Simulation summary

1. Ga₂InYN₄ (space group I4̄, No. 82): PBEsol calculated VBM–CBM gap 1.31 eV
2. SiPb (space group Iba2, No. 45): HSE06 calculated VBM–CBM gap 0.00 eV
3. TaAs (space group I4₁md, No. 109): HSE12s calculated VBM–CBM gap 0.00 eV
4. A-type Y₂O₃ (space group P3̄m1, No. 164): r2SCAN0 calculated VBM–CBM gap 6.83 eV; vs experimental value: Y2O3 (Ia-3): band gap = 5.6 eV (approximate)
5. CaMgS2 (space group Cmcm): HSE06 calculated VBM–CBM gap 4.01 eV
6. ordered GeS₀.₅Te₁.₅ (space group Cm, No. 8), on the lattice of Si2STe3: r2SCAN+D3(BJ) calculated VBM–CBM gap 0.15 eV
7. SnAg₂BaS₂Se₂ (space group C2, No. 5): HSE06 calculated VBM–CBM gap 1.03 eV
8. cubic BAs (space group F4̄3m, No. 216), -3% uniaxial strain along [001]: HSE06 calculated VBM–CBM gap 1.22 eV; vs experimental value: unstrained BAs (cubic (zinc blende), F-43m): band gap = 1.82 eV (single crystal, 300 K, UV-visible absorption)
9. Ba2SrWO6 (space group R-3): TASK calculated VBM–CBM gap 4.00 eV
10. ZnCd2S2Te (space group Cm): AK13 calculated VBM–CBM gap 1.92 eV
11. Sc₂CO (space group R3̄m, No. 166): HSE06 calculated VBM–CBM gap 1.33 eV
12. LaIr2B2 (space group Fddd): HSE06 calculated VBM–CBM gap 0.00 eV
13. AgBS2 (space group Cc), at 4 GPa: GW (G0W0@r2SCAN) calculated VBM–CBM gap 1.81 eV
14. Tl2SnPbBr6 (space group R3): PBEsol calculated VBM–CBM gap 1.77 eV
15. ordered Sn₀.₂₅Si₀.₇₅ (space group P3m1, No. 156): B1WC calculated VBM–CBM gap 0.66 eV
16. Mn₇Pd (space group Fm3̄m, No. 225): LDA+SOC calculated VBM–CBM gap 0.00 eV
17. ZrCaN₂ (space group P4/nmm, No. 129): r2SCAN calculated VBM–CBM gap 1.95 eV
18. Al₂CuIrW₂ (space group F222, No. 22): r2SCAN+SOC calculated VBM–CBM gap 0.00 eV
19. phenacite-type Ge₃N₄: B3LYP+SOC calculated VBM–CBM gap 4.03 eV
20. CaYSn2 (space group Amm2): HSE06 calculated VBM–CBM gap 0.00 eV
21. Sc₃BrCl₂I₆ (space group Cm, No. 8): r2SCAN calculated VBM–CBM gap 2.67 eV
22. SrLaLiSSe2 (space group Cmcm): HSE06 calculated VBM–CBM gap 2.62 eV
23. ordered AlP₀.₆Sb₀.₄ (space group R3m, No. 160): PBEsol0 calculated VBM–CBM gap 1.32 eV
24. CrFeF6 (space group R-3): HSE06 (remark: not the ground state) calculated VBM–CBM gap 3.84 eV
25. CdZn2S2Te (space group P3m1): QSGW calculated VBM–CBM gap 1.83 eV
26. RhIr₂ (space group Immm, No. 71): LAK calculated VBM–CBM gap 0.00 eV
27. ordered ZnS₀.₂Te₀.₈ (space group Imm2, No. 44): mBJ calculated VBM–CBM gap 2.17 eV
28. Ti3SnO8 (space group Immm): HSE06 calculated VBM–CBM gap 3.44 eV
29. AlCd₂AgTe₄ (space group I4̄2m, No. 121), at 1.5 GPa: r2SCAN+rVV10 calculated VBM–CBM gap 1.52 eV
30. ZnIr₂Ge (space group P4/mmm, No. 123): HSE06 calculated VBM–CBM gap 0.00 eV
31. stannite Cu2ZnGeS4 (space group I-42m): PBEsol calculated VBM–CBM gap 0.40 eV; vs experimental value: band gap = 2.25 eV (stannite, 300 K, direct)
32. InCoSc₂ (space group P4/mmm, No. 123), -1.5% biaxial strain in the (100) plane, other dimensions held: HISS calculated VBM–CBM gap 0.00 eV